GGA-PBEsol gives CsNbWO6 (Imma, #74) (+3% (100) biaxial strain) an energy relative to the unstrained structure of 21.56 meV per atom and an average of the two in-plane principal stresses (tension taken as positive) of 7.470 GPa.
GGA-PBE predicts that ordered Cd0.5Zn0.5O (P-4m2, #115) (under +4.5% shear between [110] and [001]) (remark: doubtful: so small a gap may close between the k-points) has a computed VBM–CBM gap of 0.0 eV.
GGA-PBE predicts that BaCaNb2O6 (P4/mmm, #123) has a cell volume per atom of 13 Å³ per atom.
rev-vdW-DF2 gives hexagonal-diamond Ge (P63/mmc) (+2% uniaxial strain along [11-20]) (remark: without LO-TO splitting) a top zone-centre optical mode of 267 cm-1. When unstrained Ge (4-layer polytype, P63/mmc) is measured, the highest zone-centre phonon is 299 cm⁻¹ (powder, Raman).
RPBE predicts that Fe2CoNiB2 (Fmm2) (+0.75% biaxial strain in the (001) plane) has an average DOS within approximately ±0.2 eV of the Fermi level of 0.939 states/eV per atom, a spin polarisation of the electronic states near the Fermi level of -31.92 % and a largest single-site spin moment (m_max) of 1.717 μ_B.
PET-OMat-S (machine-learned potential) gives strontium gallium tantalate (I4/m, #87) a cell volume per atom of 13 Å³ per atom. Experiment gives it a volume of 12.27 Å³/atom (298 K, diffraction).
LAK gives K3SbTe4 (R3c, #161) a computed VBM–CBM gap of 0.8 eV.
SCAN gives Cu2AsCl (P4mm, #99) an average DOS within approximately ±0.2 eV of the Fermi level of 0.289 states/eV per atom and an avg. Fermi velocity vF of 5.460 10⁵ m/s.
r²SCAN gives Ru2N (R-3m) a formation energy of 0.5 eV atom⁻¹.
PET-OMat-S (machine-learned potential) predicts that LaMnAu2 (P4/mmm) (+1% biaxial strain in the (001) plane) has an energy relative to the unstrained structure of 0.953 meV per atom and an average of the two in-plane principal stresses (tension taken as positive) of 0.709 GPa.
HSEsol predicts that a sheet of HfSe2 has a computed VBM–CBM gap of 1.3 eV.
CHGNet 0.3.0 (machine-learned potential) predicts that manganese orthotellurate (R-3, #148) (remark: not the ground state) has a cell volume per atom of 13 Å³ per atom. As measured, Mn3TeO6 (R-3) has a volume of 12.11 Å³/atom (293 K, diffraction).
GGA-PBEsol predicts that ordered Ga0.25Al0.75N (Pm, #6) (-2% (010) biaxial strain) has a computed minimum direct band gap of 3.587 eV. In the lab, Ga0.25Al0.75N (alloy, wurtzite, P63mc) shows a band gap of 5.25 eV (film, 300 K, deep-UV photoluminescence).
PET-MAD-S 1.6 (machine-learned potential) gives PtNiGeSi (Pm, #6) a cell volume per atom of 14 Å³ per atom.
DFT-LDA gives ZrTi2GeO8 (P2) (+1.5% uniaxial strain along [010]) a CBM effective mass of 0.90 m_e.
revPBE+D3(BJ) predicts that silver (Fm-3m, #225) has a C44 of 60.83 GPa. Measurements on Ag (Fm-3m) find a C44 of 46.1 GPa (A1, single crystal, 298 K, adiabatic).